formula, space group, experimental value, functional, result
AuV3C, Pm-3m, -, r2SCAN, formation energy per atom -0.38 eV atom⁻¹
As2P2Te, P2_12_12_1, -, r2SCAN, calculated VBM–CBM gap 1.09 eV
PdNi, P4/nmm, -, PBEsol, maximum on-site magnetic moment 0.81 Bohr magnetons; μ_0M 0.45 T; absolute value of the spin polarization at E_F 73 %; min(E_non-FM) − E_FM 15 meV per magnetic atom
NaOH (sodium hydroxide), P6_3/m, "NaOH (Cmcm): formation enthalpy = -427 kJ/mol, or -1.48 eV/atom (298 K)", PBE, formation energy per atom -1.29 eV atom⁻¹
CuNdSi, P-6m2, -, r2SCAN, formation energy per atom -0.66 eV atom⁻¹
Bi5MnPr3, P6_3/mcm, "volume = 28.43 Å³/atom (193 K, diffraction)", r2SCAN, volume per atom 29.7 A^3/atom
CdFeInS4, P3m1, -, r2SCAN, ρ_calc 4.49 g/cm3; energy relative to competing phases 82 meV/atom; E_coh 3.48 eV atom⁻¹
Br2Cl5I, P1, -, rev-vdW-DF2, volume per atom 30.7 A^3/atom